[r²SCAN] bcc Sb: atomic volume = 27 Å3/atom; vs observed: Sb (R-3m): volume = 30.21 Å³/atom (299 K, diffraction)
[PBE+D4] Mg3CdZn4O8 (Pm), +1% uniaxial strain parallel to [001]: hole effective mass m_h* harmonically averaged over directions = 0.676 m_0
[LDA] Al2Ge4O11 (P-1): electron effective mass m* = 0.43 m_0
[PBEsol] Ni2GeSi (P21/m), +2.4% uniaxial strain along [100]: atomic volume = 13 Å3/atom
[LDA] ZrNb2CN2 (P3m1): calculated electronic band gap = 0.0 eV
[PBE] half-Heusler ScPdSb (F-43m): atomic volume = 22 Å3/atom
[LDA] zincblende AlSb, +3% (111) biaxial strain: calculated electronic band gap = 0.5 eV; vs observed: unstrained AlSb (zincblende, F-43m): band gap = 1.58 eV (300 K)
[PBEsol] Mn6Zn2CSe (P4/mmm): unit cell dimension a = 4.125 angstrom, c = 7.963 angstrom, ρ = 6.756 g cm⁻³, nearest-neighbor distance averaged over all atoms = 2.136 angstrom
[PBEsol] Al4Sb3P (P-43m), +3% uniaxial strain along [111]: unit cell dimension a = 6.024 angstrom, ρ = 3.833 g cm⁻³, nearest-neighbor distance averaged over all atoms = 2.528 angstrom, shortest bond length from Al to its first coordination sphere = 2.446 angstrom, longest Al bond length in the first coordination shell = 2.691 angstrom, strain averaged over the two transverse directions = -0.630 %
[PBE] NiPtCu (P3m1): atomic volume = 13 Å3/atom
[MACE-MPA-0 (machine-learned potential)] SnGeCO (P3m1): formation enthalpy = 0.1 eV atom⁻¹
[r²SCAN] ellisite (Tl3AsS3) (R3m), P = 6 GPa: m.p. = 900.5 K; vs observed: Tl3AsS3 (R3m): melting point = 295 °C (incongruent, decomposes on fusion, freezing-point curves)